Computed values

Q: What does PBEsol give for beta-PdCu?
A: The electron-phonon coupling constant λ is 0.116 and the electrons' mean free path at 300 K is 26.95 nm.

Q: What does r2SCAN give for Pd3 Zn1 (Pmmm) (in the Rh₃Zn lattice)?
A: The electron-phonon coupling constant λ is 0.191 and the electrons' mean free path at 300 K is 18.17 nm.

Q: What does r2SCAN give for face-centered cubic Pt (-0.5% biaxial strain parallel to (110))?
A: The electron-phonon coupling constant λ is 0.670 and the electrons' mean free path at 300 K is 5.220 nm.
When unstrained Pt (Fm-3m) is measured, the electron–phonon coupling constant is 0.6 (empirical, from tunnelling, Tc and specific heat).

Q: What does r2SCAN give for Rh2 Zn1 Zr1 (Fm3̄m)?
A: The electron-phonon coupling constant λ is 0.118 and the electrons' mean free path at 300 K is 23.41 nm.

Task: estimate the r2SCAN result for Cu3 Sn1 (Pm3̄m).
Answer: electron-phonon coupling constant λ 0.299 and electrons' mean free path at 300 K 15.33 nm

Q: What does PBEsol give for Au1 Sn2 (Pnnm)?
A: The electron-phonon coupling constant λ is 0.529 and the electrons' mean free path at 300 K is 10.83 nm.

Task: estimate the PBEsol result for Ag1 Sc2 Sn1 (Fm3̄m) (remark: doubtful: two programs disagree under PBEsol).
Answer: electron-phonon coupling constant λ 0.440

Q: What does PBEsol give for Ir3 Ru1 (Pm3̄m)?
A: The electron-phonon coupling constant λ is 0.428 and the electrons' mean free path at 300 K is 8.126 nm.

Q: What does r2SCAN give for Al2 Rh1 (C2/m)?
A: The electron-phonon coupling constant λ is 0.774 and the electrons' mean free path at 300 K is 4.957 nm.

Task: estimate the r2SCAN result for Au1 Ir2 Zn4 (Cmmm).
Answer: electron-phonon coupling constant λ 0.172 and electrons' mean free path at 300 K 21.95 nm

Task: estimate the r2SCAN result for Al1 Cu3 Y2 (Cm).
Answer: electron-phonon coupling constant λ 0.551 and electrons' mean free path at 300 K 3.840 nm

Task: estimate the r2SCAN result for CaLaPdZn (F-43m) (on the lattice of CaLaPdAu).
Answer: electron-phonon coupling constant λ 0.557 and electrons' mean free path at 300 K 4.373 nm

Task: estimate the r2SCAN result for Al1 Cu1 W1 (Imma) (in the TaCuAl lattice).
Answer: electron-phonon coupling constant λ 0.346 and electrons' mean free path at 300 K 6.178 nm

Task: estimate the r2SCAN result for L12 NbCo₃ (Pm3̄m).
Answer: electron-phonon coupling constant λ 0.182 and electrons' mean free path at 300 K 13.03 nm

Q: What does r2SCAN give for TiAlSi (Cmcm) (on the lattice of TiGaSi)?
A: The electron-phonon coupling constant λ is 0.430 and the electrons' mean free path at 300 K is 6.745 nm.

Task: estimate the PBEsol result for Ge2 Ti1 (Fddd) (in the TiSi₂ lattice).
Answer: electron-phonon coupling constant λ 0.227 and electrons' mean free path at 300 K 15.01 nm

Q: What does PBEsol give for cubic TaC (-0.8% biaxial strain parallel to (110))?
A: The electron-phonon coupling constant λ is 0.745 and the electrons' mean free path at 300 K is 4.953 nm.
Experimentally, unstrained TaC (rock salt, Fm-3m) has an electron–phonon coupling constant of 0.65 (powder, by McMillan's formula, specific heat and Tc with McMillan formula).

Q: What does r2SCAN give for Ag1 Cu4 Sn1 (F4̄3m)?
A: The electron-phonon coupling constant λ is 0.476 and the electrons' mean free path at 300 K is 8.892 nm.

Task: estimate the r2SCAN result for Co6 Nb1 Ta1 (Fm3̄m) (+3% equibiaxial strain in (110), other strain components zero).
Answer: electron-phonon coupling constant λ 0.195 and electrons' mean free path at 300 K 10.92 nm

Q: What does r2SCAN give for As4 Mo1 Ta1 W2 (Pmm2)?
A: The electron-phonon coupling constant λ is 0.328 and the electrons' mean free path at 300 K is 6.081 nm.

Q: What does PBEsol give for PdCoO₂ delafossite (strained +2.4% in shear between [112̄0] and [11̄00])?
A: The electron-phonon coupling constant λ is 0.053 and the electrons' mean free path at 300 K is 47.73 nm.

Q: What does r2SCAN give for Ag1 Al2 Ru2 Ti1 (Cmmm) (in the TiRu₂RhAl₂ lattice)?
A: The electron-phonon coupling constant λ is 0.325 and the electrons' mean free path at 300 K is 7.292 nm.

Q: What does r2SCAN give for MnP-type WP (Pnma) ([100] axis strained uniaxially by +1%)?
A: The electron-phonon coupling constant λ is 0.484 and the electrons' mean free path at 300 K is 4.701 nm.
In experiments on unstrained WP (Pnma), the electron–phonon coupling constant is 0.453 (single crystal, by McMillan's formula, McMillan formula).

Q: What does r2SCAN give for HfNbPd4 (Pmmm) (on the lattice of TaNbPd4)?
A: The electron-phonon coupling constant λ is 0.413 and the electrons' mean free path at 300 K is 7.282 nm.

Task: estimate the r2SCAN result for Cd1 In1 Ni1 Pd1 (F4̄3m).
Answer: electron-phonon coupling constant λ 0.360 and electrons' mean free path at 300 K 12.67 nm

Q: What does PBEsol give for PdPtGeSi (Pmc21) (on the lattice of CoPtGeSi)?
A: The electron-phonon coupling constant λ is 0.285 and the electrons' mean free path at 300 K is 11.29 nm.

Q: What does r2SCAN give for Sr2CdAu (Amm2) (on the lattice of Sr2MgAu)?
A: The electron-phonon coupling constant λ is 0.480 and the electrons' mean free path at 300 K is 7.159 nm.

Q: What does r2SCAN give for Au1 Ba2 Mg1 (Amm2)?
A: The electron-phonon coupling constant λ is 0.462 and the electrons' mean free path at 300 K is 3.999 nm.

Q: What does r2SCAN give for Ge1 Si5 Ta2 V1 (C2)?
A: The electron-phonon coupling constant λ is 0.395 and the electrons' mean free path at 300 K is 6.209 nm.

Q: What does PBEsol give for MnP-type NiSi?
A: The electron-phonon coupling constant λ is 0.204 and the electrons' mean free path at 300 K is 15.58 nm.

Task: estimate the r2SCAN result for Ge2 Nb1 Si2 Ti1 (F222).
Answer: electron-phonon coupling constant λ 0.230 and electrons' mean free path at 300 K 16.88 nm

Task: estimate the PBEsol result for Nb2TiMo (Fm-3m) (on the lattice of Nb2WMo).
Answer: electron-phonon coupling constant λ 1.039 and electrons' mean free path at 300 K 2.462 nm
Measurements on unstrained Nb2TiMo (alloy, Im-3m) find an electron–phonon coupling constant of 0.55 (by McMillan's formula, McMillan formula from Tc and Debye temperature).